{"compound": "GdIrSb", "space_group": "Pnma", "method": "r2SCAN+rVV10", "bulk modulus [GPa]": 137}
{"compound": "Ga8Pd16Zr7Sb", "space_group": "Fm-3m, No. 225", "method": "PBEsol", "bulk modulus [GPa]": 155}
{"compound": "AlLa2Ge2", "space_group": "Immm, No. 71", "method": "r2SCAN+rVV10", "bulk modulus [GPa]": 72}
{"compound": "Mo2Gd2O7", "space_group": "Fd-3m, No. 227", "method": "r2SCAN", "bulk modulus [GPa]": 199, "measured": "bulk modulus = 151.8 GPa (powder, 295 K, synchrotron XRD in a diamond anvil cell)"}
{"compound": "La2Te", "space_group": "I4/mmm, No. 139", "method": "r2SCAN+rVV10", "bulk modulus [GPa]": 58}
{"compound": "Hf4InN3", "space_group": "P6_3/mmc, No. 194", "method": "r2SCAN", "bulk modulus [GPa]": 198}
{"compound": "CoCu2O3", "space_group": "Pmmn, No. 59", "method": "r2SCAN+U", "bulk modulus [GPa]": 114}
{"compound": "MgSbS2Cl", "space_group": "C2/m", "method": "r2SCAN+rVV10", "bulk modulus [GPa]": 40}
{"compound": "NbZrC2", "space_group": "R-3m, No. 166", "method": "r2SCAN+rVV10", "bulk modulus [GPa]": 275}
{"compound": "WCd3Hg8Te12", "space_group": "P1, No. 1", "method": "r2SCAN+rVV10", "bulk modulus [GPa]": 39}
{"compound": "SrCoAl4", "space_group": "Pmma", "method": "r2SCAN", "bulk modulus [GPa]": 63}
{"compound": "Fe2ThSiC", "space_group": "Cmcm, No. 63", "method": "r2SCAN", "bulk modulus [GPa]": 144}
{"compound": "FeThC", "space_group": "P4_2/mmc, No. 131", "method": "r2SCAN", "bulk modulus [GPa]": 134}
{"compound": "ZnNi8", "space_group": "I4/mmm, No. 139", "method": "r2SCAN", "bulk modulus [GPa]": 208}
{"compound": "NiLa", "space_group": "Cmcm, No. 63", "method": "r2SCAN", "bulk modulus [GPa]": 54}
{"compound": "Y4N3S", "space_group": "R-3m, No. 166", "method": "r2SCAN", "bulk modulus [GPa]": 142}